Computed values

zinc blende gallium phosphide; DFT (r2SCAN) (remark: doubtful: it includes the strain energy of another functional's geometry); formation energy -0.51 eV per atom; vs observed: formation enthalpy = -102.5 kJ/mol, or -0.5312 eV/atom (cubic, 298 K)
W2C (Pbcn), (001) surface, 5.2 Å film; AM05; work function 3.76 eV; vs observed: W2C (phase not stated): work function = 4.58 eV (Richardson value, A = 190 A/cm2K2, thermionic emission)
CsKPdCl4 (Imma); PET-OMAD-S (machine-learned potential); transverse speed of sound in a polycrystal 1.520 km/s; elastic Debye temperature 157.7 K
Si4GeC3 (Pm); DFT (PBE); mean distance from Ge to its 4 nearest neighbours 2.168 Å; mean distance from C to its 4 nearest neighbours 1.920 Å
hcp ruthenium, neutral Ru self-interstitial (Ru_i), supercell size: 36 atoms; DFT (PBE); density of states within about 0.4 eV of the Fermi level 0.816 states/eV per atom
Al4Ti, (001) slab, ~10 Å thick ({310} of the parent cubic lattice), outermost Al replaced by Ga; PBE+rVV10L; density of states within about 0.2 eV of the Fermi level 0.647 states/eV per atom
Janus PtSSe, 2D sheet, 1-layer slab; DFT (PBEsol) (remark: doubtful: it includes the strain energy of another functional's geometry); formation energy -0.37 eV per atom
Lu2NbO8V (I-4, #82), Eu-on-Lu substitution (Eu_Lu) (site 2 of 2), 1-in-4 replacement; DFT (PBEsol) (remark: doubtful); lattice constant c 10.88 Å; mean distance from the doped site to its 8 nearest neighbours 2.387 Å; change in volume per atom 1.837 %
IrPdSi2 (Pmn2_1, #31), Zn-on-Pd substitution (Zn_Pd), with 25% zinc; DFT (PBEsol); lattice constant a 3.545 Å; lattice constant b 5.428 Å; lattice constant c 5.971 Å; mean distance from the doped site to its 10 nearest neighbours 2.641 Å; change in volume per atom 0.341 %
Al2Ga (P-3m1, #164), B-on-Ga substitution (B_Ga), 1-in-9 replacement; DFT (PBEsol) (remark: doubtful); substitution energy 2.19 eV
Hf3N5Zr2 (C2/m, #12); DFT (PBEsol); density of states within about 0.4 eV of the Fermi level 0.306 states/eV per atom
(10-11)-oriented Ba2P surface (R-3m, #166), 7.8 Å thick layer; MS2 (remark: doubtful: it includes the strain energy of another functional's geometry); surface energy 0.40 J/m²
BN (F-43m); PBE+D3(BJ); theoretical widest gap near the Fermi level 4.466 eV; theoretical gap between filled and empty levels 4.466 eV; vs observed: band gap = 6.4 eV (zincblende, 300 K)
Na2AuSb (Cmcm); optB88-vdW; formation energy -0.48 eV per atom
GaAlSb2 (P3m1), (11-20) surface, 6.6 Å film; DFT (r2SCAN); ionization energy 5.21 eV
β-Si3N4 (P63/m), (0001) surface, 7.3 Å film; WC; ionization energy 5.80 eV
(001)-oriented rutile hafnium oxide surface, 9.6 Å thick layer; HSE06@PBE; ionization energy 7.27 eV
beta-MgCl2 (P-3m1); r2SCAN+D3(BJ); lattice constant a 3.607 Å; lattice constant c 5.796 Å; density 2.421 g/cm³; mean distance to the nearest neighbour 2.490 Å; mean distance from Cl to its 3 nearest neighbours 2.490 Å; vs observed: a = 3.641, c = 5.927 Å (diffraction); MgCl2 (rhombohedral, R-3m): density = 2.32 g/cm³
disilicon dinitride oxide, (010) slab, roughly 8 Å in thickness, outermost N sites occupied by P; HSE06@PBE; ionization energy 5.94 eV
(110)-oriented zinc blende tantalum carbide surface, 6.8 Å thick layer; DFT-LDA; ionization energy 4.51 eV
GeN8PbSi4 (Pm, #6); DFT (PBEsol); mean distance from Ge to its 4 nearest neighbours 1.834 Å; mean distance from Pb to its 4 nearest neighbours 2.064 Å
Al3InN4 (Pm-3m, #221); DFT (PBE) (remark: doubtful: it includes the strain energy of another functional's geometry); energy of mixing from AlN and InN in the Fm-3m structure 283.6 meV/atom
RuSi2 (Fm-3m, #225); RPBE (remark: doubtful); density of states within about 0.4 eV of the Fermi level 0.634 states/eV per atom
O8Ti3V (Cmmm, #65), neutral vacant Ti site (Va_Ti) (site 1 of 2), pure-element reservoirs, 24-atom supercell; DFT (r2SCAN) (remark: doubtful: it includes the strain energy of another functional's geometry); formation energy 11.88 eV